First-principles data

Formula; Space group; Case; Functional; Remark; Result; measured
Ta2Nb2AsP3; C2; -3% uniaxial strain along [010], other dimensions held; PBEsol; -; "average nearest-neighbor distance 2.499 Å; smallest first-neighbour distance of phosphorus 2.480 Å; d_max from P to its first coordination shell 2.536 Å"; -
Al4TeSeS2; Fmm2; -; PBE; doubtful: it includes the strain energy of another functional's geometry; E_form -0.50 eV/atom; -
Cd3Hg2Te5; R3m; -1% biaxial strain in the (100) plane; PBE; -; "lattice parameter c 56.74 Å; density ρ 6.326 g/cc; average nearest-neighbor distance 2.858 Å; smallest first-neighbour distance of cadmium 2.852 Å; d_max from Cd to its first coordination shell 2.868 Å; ε⊥ (normal to the (100) plane) 0.898 %"; -
AlGa3O6; R3; +3% biaxial strain in the (0001) plane, other dimensions held; PET-OMat-S (machine-learned potential); -; "energy relative to the unstrained structure 26.68 meV per atom; average in-plane stress (σxx + σyy)/2 (tensile > 0) 13.68 GPa"; -
K2Fe2As2O9; P-1; -; r²SCAN; -; magnetic moment per atom 0.00 Bohr magnetons per atom; -
GaBP2; P-4m2; -; RPBE+D3; doubtful; εs 11.7; -
CuMgSe2; R3m; +1% uniaxial strain along [0001]; PBEsol; -; "N(E) within ~0.2 eV of EF 0.583 states/eV per atom; mean carrier speed at the Fermi energy 3.574 10⁵ m/s; energy relative to the unstrained structure 0.284 meV per atom; axial stress under uniaxial loading (tensile positive) 0.533 GPa"; -
Hf4GaAlC2; P-6m2; on the lattice of Ti4GaAlC2; PBEsol; -; "average nearest-neighbor distance 2.303 Å; ⟨dNN⟩ (Hf site, 3-fold coordination) 2.155 Å"; -
InB7N8; Imm2; -; r2SCAN+rVV10; -; computed VBM–CBM gap 0.00 eV; -
CaAg4PSb; R3m; -; PET-MAD-S 1.6 (machine-learned potential); -; volume per atom 20.7 A^3/atom; -
K3TaNb2O9; Cm; -; PBEsol; -; "smallest first-neighbour distance of oxygen 1.892 Å; d_max from O to its first coordination shell 2.119 Å"; -
BaCaZr2O6; P4/mmm; -; HSE06@PBE; -; computed minimum direct energy gap 5.471 eV; -
Bi2O3; P-4b2; -; r²SCAN; -; "density ρ 8.345 g/cc; average nearest-neighbor distance 2.165 Å; a-axis lattice constant 8.253 Å; lattice parameter c 5.445 Å; minimum distance from Bi to any other atom 2.042 Å"; density 9.195 g/cm³ (β, 298 K), a = 7.74, c = 5.63 Å (diffraction)
BaLaFe2O6; Fm-3m; no spin; optB88-vdW; -; N(E) within ~0.2 eV of EF 1.526 states/eV per atom; -
W5Mo2; C2/m; -0.8% biaxial strain in the (010) plane; PBE; -; volume per atom 15.9 A^3/atom; -
AgGaSeTe; P4mm; -; PBEsol; -; volume per atom 21.4 A^3/atom; -